Calculated properties

We ran HSEsol on ordered Mg0.5Zn0.5Te(11-20) (R3m, #160) (thickness t = 6.6 Å) and found that its calculated electronic band gap is 2.5 eV. When a two-dimensional crystal of alpha-SnSe (4-layer) is calculated with optB88-vdW (remark: doubtful: the k-points may have missed a band edge, or a crossing of bands), the calculated electronic band gap is 1.0 eV. Experiment gives SnSe (alpha phase, Pnma) a band gap of 1.4 eV (few layers, film, 6 layers, 4.2 K, scanning tunneling spectroscopy). We ran HSE06@PBE on ordered Sn0.25Si0.75 (P2/m, #10) and found that its calculated electronic band gap is 0.7 eV. We ran HSE on rocksalt SnTe(001) (Fm-3m, #225) (thickness t = 15.7 Å) and found that its calculated electronic band gap is 0.5 eV. When bulk SnTe (rock salt, Fm-3m) is measured, the band gap is 0.18 eV. When Li6AsPO8 (Pm, #6) is calculated with GGA-PBE, the calculated electronic band gap is 4.8 eV. When a two-dimensional crystal of ordered InSe0.5S0.5 (P3m1, #156) (4-layer) is calculated with HSE, the calculated electronic band gap is 1.6 eV. We ran rev-vdW-DF2 on YAl2N3(110) (Cmc21, #36) (thickness t = 5.0 Å) and found that its calculated electronic band gap is 1.5 eV. When TiPtSi(110) (F-43m, #216) (thickness t = 8.3 Å) is calculated with HSEsol, the calculated electronic band gap is 0.5 eV. We ran PBE0@PBE on rocksalt RbBr (Fm-3m, #225) and found that its calculated electronic band gap is 6.3 eV. Experimentally, it has a band gap of 7.2 eV. We ran GGA-PBEsol on NbSnS2Se2 (Pm, #6) and found that its calculated electronic band gap is 0.0 eV. We ran PBE+D3(BJ) on ilmenite-type MgSnO3(0001) (thickness t = 9.4 Å) and found that its calculated electronic band gap is 3.1 eV. As measured, MgSnO3 (phase not stated) has an optical gap of 3.38 eV (film, direct allowed, spray-deposited from 1:1 Mg:Sn solution, annealed at 500 C, Tauc plot). We ran GGA-PBEsol on a (110)-oriented slab of NiAg (approx. thickness 8 Å, Au instead of the outermost Ag) and found that its calculated electronic band gap is 0.0 eV. When Cs5AgSe3 (P-62m) is calculated with PBEsol+D3, the calculated electronic band gap is 0.8 eV. We ran HSE06@PBE on M'-YTaO4(010) (thickness t = 5.4 Å) and found that its calculated electronic band gap is 6.6 eV. Experimentally, bulk YTaO4 (P2/c) has a band gap of 5.1 eV (powder, absorption edge and luminescence excitation). We ran LDA on SrCdF4 (R-3m, #166) and found that its calculated electronic band gap is 4.1 eV. We ran r²SCAN on Cd2SO (P-4m2) and found that its calculated electronic band gap is 0.4 eV. When zinc-blende AlP (F-43m) is calculated with HSE, the calculated electronic band gap is 2.4 eV. Experiment gives it a band gap of 2.45 eV (300 K, indirect absorption edge). When a two-dimensional crystal of HfZrSn2S8 (Pm, #6) (2-layer) is calculated with rev-vdW-DF2, the calculated electronic band gap is 1.2 eV. When Ga4P2SbAs (I-4, #82) is calculated with GGA-PBEsol, the calculated electronic band gap is 0.7 eV. We ran PW91 on ordered ZrSi0.5Ge1.5 (Cm, #8) and found that its calculated electronic band gap is 0.0 eV. When trigonal LiNbO3 is calculated with HSE06@PBE, the calculated electronic band gap is 5.5 eV. Measurements on it find a band gap of 4.0 eV (approximate value). We ran revPBE on γ-Fe(001) (thickness t = 14.0 Å) (remark: not the ground state) and found that its calculated electronic band gap is 0.0 eV. When bulk Fe (gamma, Fm-3m) is measured, the band gap is 0 eV (metallic, no gap). We ran GGA-PBEsol on RhPt(11-20) (R-3m, #166) (thickness t = 5.4 Å) and found that its calculated electronic band gap is 0.0 eV. We ran LDA on monoclinic InGaO3 (C2/m) and found that its calculated electronic band gap is 1.5 eV. Experiment gives InGaO3 (C2/m) a band gap of 3.3 eV (β-Ga2O3 type, approximate).